Simulation summary

Ni2Y [Fd-3m] was studied in PBE, where its atomic volume equals 15.5 Å^3/atom. Measurements on it find a volume of 15.43 Å³/atom (diffraction).
Within MACE-MPA-0 (machine-learned potential), In2TeN [Imma] is found to have a formation energy per atom of 0.25 eV per atom.
Al2PAs [P3m1] (+1.5% uniaxial strain along [11-20], other dimensions held) was studied in HSEsol, where its computed band-gap energy equals 1.85 eV.
Within PBEsol, a 2D sheet of SnBi2Te4 is found to have a lowest optical-branch frequency at the BZ center (negative for an imaginary mode) of 27.42 cm^-1.
MoVN2 [P4/mmm] (at 10 GPa) was studied in PBEsol, where its atomic volume equals 9.0 Å^3/atom.
Cr3TaNb2C6 [P-6] was studied in LDA, where its density of states within about 0.4 eV of the Fermi energy equals 0.439 states/eV per atom.
CSi2 [P3m1] was studied in PBEsol, where its atomic volume equals 12.8 Å^3/atom.
ZrZn2Al [P4/mmm] was studied in PBEsol, where its lowest optical-branch frequency at the BZ center (negative for an imaginary mode) equals 128.4 cm^-1.
GaInBN3 [P3m1] was studied in r²SCAN, where its atomic volume equals 10.9 Å^3/atom.
Li2TaNbO6 [R3] (+1.5% biaxial strain in the (11-20) plane, other dimensions held) was studied in HSE06@PBE, where its computed direct gap Eg,dir equals 5.387 eV.
Within PBEsol, SnSi4C5 [P3m1] is found to have a formation energy per atom of 0.04 eV per atom.
Within PBEsol, ScPb2TaO6 [P4/mmm] (started as Pmmm) is found to have an energy relative to the P4/mmm phase of 0.00 meV/atom.
Ti2GeO [Cmmm] was studied in MACE-MPA-0 (machine-learned potential) (remark: doubtful: it relaxed to a cell whose proportions differ from the given one's by over 8%), where its formation energy per atom equals -1.20 eV per atom.
Within WC, YScGaN3 [Imm2] (on the lattice of YScInN3) is found to have a computed direct gap Eg,dir of 1.359 eV.
Mn [Fm-3m] was studied in PBEsol, where its elastic stiffness coefficient c44 equals 196.2 GPa, its polycrystalline transverse sound velocity equals 4.031 km/s and its elastic-constant Debye temperature TD equals 615.0 K. In the lab, Mn (A12, I-43m) shows a transverse speed of sound of 3280 m/s. In the lab, Mn (I-43m) shows a Debye temperature of 400 K (moderate-temperature value).
Within HSE06@PBE, a sheet of BiSbSe3 is found to have an ionisation energy of 5.80 eV.